DFT results

Calculations on Ti<sub>6</sub>PtIn (Pm-3) (at 1.5 GPa) with WC yield a density of states within about 0.2 eV of the Fermi level of 1.229 states/eV per atom. Calculations on HfNb<sub>2</sub>P (Cmcm) (at 20 GPa) with r²SCAN yield a lattice constant a of 3.392 Å, a lattice constant b of 9.569 Å, a lattice constant c of 7.805 Å, a density of 10.37 g/cm³, a mean distance to the nearest neighbour of 2.519 Å and a shortest distance from Hf to its first shell of neighbours of 2.643 Å. With AM05, we obtain for Nb<sub>4</sub>AlN<sub>3</sub> (P6<sub>3</sub>/mmc) a density of states within about 0.4 eV of the Fermi level of 0.441 states/eV per atom. Calculations on Mn<sub>5</sub>Co<sub>6</sub>Cd (Cmmm) with r²SCAN yield a net magnetic moment of 1.80 μB/atom. Calculations on a sheet of GaB<sub>3</sub>N<sub>2</sub>P<sub>2</sub> (+1% uniaxial strain in its plane, at right angles to a shortest lattice vector) with GFN1-xTB (tight binding) yield a calculated smallest direct gap of 1.327 eV. With r²SCAN, we obtain for CoNi<sub>2</sub>Al<sub>8</sub> (P-1) (on the lattice of CoNi2Sn8) a mean distance to the nearest neighbour of 2.428 Å and a mean distance from the Al site to its first shell of neighbours of 2.536 Å. Calculations on TiWIr6 (P-6m2) with TPSS (remark: doubtful: it includes the strain energy of another functional's geometry) yield a formation energy of -0.56 eV/atom. Calculations on Ta<sub>5</sub>W<sub>3</sub> (R32) (+2% uniaxial strain along [0001]) with EAM (force field) yield a volume of 17.5 Å³/atom. Calculations on ordered HfS<sub>0.5</sub>Se<sub>0.5</sub>Te (Pmm2) with PBEsol yield a formation energy of -0.94 eV/atom. Calculations on Li<sub>6</sub>H<sub>2</sub>ClF<sub>3</sub> (Cm) with r²SCAN-L (remark: doubtful: it includes the strain energy of another functional's geometry) yield a formation energy of -1.93 eV/atom. In the lab, Li3TaO4 (alloy, Fm-3m) shows a band gap of 4.65 eV. With HSE06, we obtain for Li3TaO4 (P-421m) a calculated band gap of 5.47 eV. With HSE06, we obtain for BaCd<sub>3</sub>O<sub>4</sub> (Cmmm) (remark: doubtful: it includes the strain energy of another functional's geometry) a formation energy of -1.36 eV/atom.